Calculated properties

Ni2MnIn (Fm-3m) by DFT (PBEsol) → lattice constant a 5.959 Å, density 9.013 g/cm³, mean distance to the nearest neighbour 2.580 Å, shortest distance between two atoms 2.580 Å [lab value: a = 6.068 Å (L2_1)]
MgO9Sr3V2 (#164), silicon replacing vanadium, 1 of 6 replaced by DFT (PBEsol) → calculated widest gap near the Fermi level 1.163 eV, calculated gap between filled and empty levels 0.000 eV
GeSi2Ti5 (#69), neutral titanium vacancy defect (11-fold site), supercell size: 32 atoms, reference: pure elements by HSE06 hybrid DFT (remark: doubtful: it includes the strain energy of another functional's geometry) → formation energy 2.92 eV
Ca3Bi2Sb (P63/mcm), Ti substituting for Ca, 16.7% Ti by optB88-vdW (remark: doubtful) → net spin moment of the cell 0.500 μB, largest spin moment on one atom 0.433 μB
Mn3Ga2Al (Cmmm) by PET-OMat-S (machine-learned potential) → shear modulus (Hill average) 73.23 GPa, Young's modulus (Hill average) 181.2 GPa, Poisson's ratio (Hill average) 0.237, longitudinal speed of sound in a polycrystal 5.551 km/s, transverse speed of sound in a polycrystal 3.258 km/s, elastic Debye temperature 454.0 K
AlGa2Ni3 (#123) by r2SCAN+rVV10 → volume 11.7 Å³/atom
silver thiophosphate (Ag3PS4) (#31), indium replacing silver (site 1 of 2), 1 of 12 replaced by r2SCAN meta-GGA → lattice constant a 8.328 Å, lattice constant b 6.622 Å, lattice constant c 6.452 Å, mean distance from the doped site to its 4 nearest neighbours 3.023 Å, change in volume per atom 3.583 %
Ge4PdPtV6 (#6) by MS-PBEl → density of states within about 0.4 eV of the Fermi level 0.672 states/eV per atom
CrB (Cmcm), (100) surface, 7.2 Å film by PET-OMat-S (machine-learned potential) → surface energy 3.92 J/m2
AlMg6O8 (#225) by r2SCAN meta-GGA → density of states within about 0.4 eV of the Fermi level 0.566 states/eV per atom
Pd3Ta (#59) by MS-PBEl (remark: doubtful: it includes the strain energy of another functional's geometry) → formation energy -0.52 eV/atom [lab value: Pd3Ta (I4/mmm): formation enthalpy = -144.4 kJ/mol (direct synthesis calorimetry at 1473 K)]
AgSn3Zr5 (#193), gold replacing silver, 1 of 4 replaced by OFR2 (remark: doubtful: it includes the strain energy of another functional's geometry) → substitution energy -0.90 eV
Au5Ca6Cu3Sc2 (#107) by r2SCAN meta-GGA → density 7.160 g/cm³, mean distance to the nearest neighbour 2.986 Å, lattice constant a 4.949 Å, lattice constant c 28.52 Å, mean distance from Au to its 8 nearest neighbours 3.035 Å, mean distance from Cu to its 8 nearest neighbours 3.042 Å
AsRuSb (#14) by DFT (PBEsol) → lowest optical phonon at the zone centre (negative if imaginary) 76.27 cm⁻¹
RuAl2 (I4/mmm), (001) surface, 12.6 Å film by DFT-LDA → work function 3.14 eV
Ca3N3W (#176) by r2SCAN+rVV10 → density of states within about 0.4 eV of the Fermi level 0.352 states/eV per atom